Formula	Symmetry	System	Method	Remark	Result	expt.
Te2W	-	Se substituting for Te in a sheet, 4.17% Se-doped	PBEsol	-	ionization potential (IP) 4.78 eV	-
TiNb2B2	P4/mbm	(100) surface, 12.2 Å film	PBEsol	-	surface energy γ 3.38 J/m²	-
AlCaPt2Si	P4/nmm	(100) facet, film 12.4 angstroms in thickness	optB88-vdW	-	electron work function 4.06 eV	-
AlAuLu	P31m	In substituting for Al, 1/9 substitution	PBEsol	-	substitution energy 0.28 eV	-
S5Se3TaW3	Pm	neutral S vacancy (site 5 of 5), supercell size: 24 atoms	r²SCAN+D3(BJ)	doubtful: the average over energy may be far from the value at the Fermi level itself, and can even change the other way	electronic DOS in a window of about ±0.4 eV centered on the Fermi energy 0.129 states/eV per atom	-
ordered AlP0.5As0.5	R3	Ge substituting for Al (site 3 of 4), 1/16 substitution	LDA	doubtful: it includes the strain energy of another functional's geometry	substitution energy 1.32 eV	-
CaYPt2	Fm-3m	Ir substituting for Pt, 1 in 16	PBEsol	-	substitution energy 1.14 eV	-
Ag2InY3	P4/mmm	(110) facet, film 5.1 angstroms in thickness	HSE03	-	calculated electronic band gap 0.00 eV	-
ordered Sn0.125Ge0.125Si0.75	P-42m	-	r2SCAN	-	cell volume per atom 22.1 Å³ per atom	-
BiBrO2Sr	P21/m	Ti substituting for Bi, 1/6 substitution	HSE06	-	a-axis length 7.163 angstrom; b 4.207 angstrom; c lattice constant 7.949 angstrom; average nearest-neighbor distance at the 4-coordinate dopant site 1.944 angstrom; atomic volume change ΔΩ/Ω0 -0.781 %	-
GeHf3O8	I-42m	In substituting for Hf (8-fold site), 1/12 substitution	PBEsol	doubtful	net μ_spin per cell 0.235 μ_B; largest local spin magnetic moment μ_spin 0.015 μ_B	-
Au3CaY2	P4/mmm	(101) facet, film 10.1 angstroms in thickness	HSE12s+SOC	-	electronic DOS in a window of about ±0.2 eV centered on the Fermi energy 0.641 states/eV per atom	-
Al6C3N2	R-3m	Si substituting for Al (next to 1 C and 3 N), 1/24 substitution	r2SCAN	doubtful	net μ_spin per cell 0.125 μ_B; largest local spin magnetic moment μ_spin 0.004 μ_B	-
epsilon-GaSe	-	C substituting for Se (site 1 of 2), 1/16 substitution	HSE06+D3(BJ)	-	calculated largest spacing between adjacent energy levels near the Fermi level 1.131 eV; calculated HOMO-LUMO gap 0.740 eV	undoped GaSe (P-6m2): band gap = 2.0 eV (300 K)
ordered SrBa0.5Ca1.5NSb	Fmmm	-	vdW-DF2	-	shear modulus (VRH average) 36.62 GPa; VRH Young's modulus 87.08 GPa; mixing energy relative to SrCa2NSb and SrBa2NSb in the P4/mmm structure 26.38 meV/atom; polycrystalline Poisson's ratio ν (Hill average) 0.189; longitudinal sound speed in the polycrystalline material 4.778 km s⁻¹; transverse sound velocity vt of the polycrystalline aggregate 2.959 km s⁻¹	-
Rb2TlInI4	P2/m	Br substituting for I (next to 2 In, 3 Rb and 1 Tl), 1 in 16	HSE06	-	calculated largest spacing between adjacent energy levels near the Fermi level 3.373 eV; calculated HOMO-LUMO gap 3.373 eV	-
B4Mn	Pnnm	-	PBEsol	-	heat of formation -0.33 eV atom⁻¹	-
Al8Ru	-	slab model of the (100) surface, ~13 Å thick ({110} of the parent cubic lattice), outermost Al replaced by Co	HSE06	-	electronic DOS in a window of about ±0.2 eV centered on the Fermi energy 0.359 states/eV per atom; degree of spin polarisation around EF 3.25 %; largest local spin magnetic moment μ_spin 2.037 μ_B	-
HfNb11	C2/m	-	PBEsol	-	electronic DOS in a window of about ±0.4 eV centered on the Fermi energy 1.410 states/eV per atom	-
CrPd3Au	C2/c	(001) surface, 9.0 Å film	PBEsol	not the ground state	electronic DOS in a window of about ±0.2 eV centered on the Fermi energy 1.121 states/eV per atom; degree of spin polarisation around EF 59.60 %; largest local spin magnetic moment μ_spin 3.450 μ_B	-
WS3	P4/nmm	-	LDA	doubtful: it includes the strain energy of another functional's geometry	heat of formation -0.13 eV atom⁻¹	-
Co2Hf2Ir	-	slab model of the (100) surface, thickness t ≈ 10 Å (ordered-cell indices), Ni substitution at the outermost Co sites	r2SCAN	-	electron work function 3.66 eV	-
Al2B6Fe6Ga	C2/m	-	r2SCAN	-	electronic DOS in a window of about ±0.4 eV centered on the Fermi energy 0.213 states/eV per atom; degree of spin polarisation around EF 16.16 %; largest local spin magnetic moment μ_spin 1.625 μ_B; mixing energy relative to Fe2AlB2 and Fe2GaB2 in the Cmmm structure -1.269 meV/atom	-
In2GaP2As	P-3m1	neutral P vacancy, 24-atom cell, from the pure elements	optB88-vdW	doubtful: it includes the strain energy of another functional's geometry	defect formation enthalpy ΔHf 0.08 eV	-
AlGa2Zr6	P-62m	(10-10) facet, film 19.5 angstroms in thickness	r2SCAN	-	electron work function 3.65 eV	-
NbO4V	Cmm2	(100) facet, film 9.9 angstroms in thickness	r2SCAN	doubtful: it includes the strain energy of another functional's geometry	surface energy γ 1.08 J/m²	-
Fe4PdPt3	P4/mmm	neutral interstitial H, 32-atom supercell, referenced to the pure elements	r2SCAN	-	defect formation enthalpy ΔHf 0.28 eV	-
δ′-Ti2N	I41/amd	V substituting for Ti, 12.5% V	v2-sregTM	-	electronic DOS in a window of about ±0.4 eV centered on the Fermi energy 0.531 states/eV per atom	-
AgNbSe3	Cmcm	(100) facet, film 3.5 angstroms in thickness	GAM	-	calculated electronic band gap 0.83 eV	-
C3Hf2OZr2	R-3m	S substituting for O, 1/4 substitution	optB88-vdW	-	electronic DOS in a window of about ±0.4 eV centered on the Fermi energy 0.308 states/eV per atom	-
Hf3ZrN2	P-3m1	W substituting for Zr, 1 in 6	BEEF-vdW	-	electronic DOS in a window of about ±0.4 eV centered on the Fermi energy 0.633 states/eV per atom	-
Ni2Si4Ti3	C2/m	(001) facet, film 6.8 angstroms in thickness	r²SCAN+rVV10	-	surface energy γ 2.31 J/m²	-